| Formula | Symmetry | System | experiment | Method | Remark | Result |
|---|---|---|---|---|---|---|
| rhombohedral BFO | - | -3% (0001) biaxial strain | - | MACE-MPA-0 (machine-learned potential) | - | lowest zone-centre optic mode frequency (negative when imaginary) 90.37 cm^-1 |
| MoRu2Ni | P-6m2 | at 1.5 GPa | - | r2SCAN+rVV10 | - | average DOS within approximately ±0.2 eV of the Fermi level 1.242 states/eV per atom; average electron speed at the Fermi level 3.260 10⁵ m/s |
| In4AlN5 | Imm2 | +1.2% uniaxial strain along [010] | - | SevenNet-l3i5 (machine-learned potential) | - | energy relative to the unstrained structure 0.981 meV per atom; uniaxial stress (+ tensile, − compressive) 1.754 GPa |
| In2Ga2AlAs5 | I-4m2 | - | - | vdW-DF3-opt1 | doubtful: the gap is so narrow that the bands may be crossed or inverted | theoretical energy gap 0.07 eV |
| MgLaZn2Cd | I-4m2 | - | - | LDA | - | theoretical energy gap 0.00 eV |
| alpha-Sn | Fd-3m | - | Sn (diamond cubic (alpha-Sn), Fd-3m): highest zone-centre phonon 198 cm⁻¹ (film, 300 K, Raman spectroscopy) | r²SCAN | without LO-TO splitting | highest Γ-point phonon frequency 189 cm^-1 |
| scandium sesquisulfide | P2_1/m | - | - | r2SCAN+D3(BJ)-ATM | - | volume 21.4 Å³ per atom |
| LuCuO2 | P6_3/mmc | -0.5% (10-10) biaxial strain | - | MS0 | - | energy relative to the unstrained structure 0.936 meV per atom; ⟨σ∥⟩ (tension positive) -1.426 GPa |
| K2Ag2SeTe | P-6m2 | - | - | HISS | - | electron effective mass 0.17 m_e |
| Cu2GeSe2Te | Imm2 | - | - | PET-OMAD-S (machine-learned potential) | - | volume 22.7 Å³ per atom |
| RbAlO2 | I-42d | - | - | r2SCAN+D3(BJ) | - | electron effective mass 0.39 m_e |
| Mo3Cr | Immm | - | - | SevenNet-0 (machine-learned potential) | - | volume 14.9 Å³ per atom |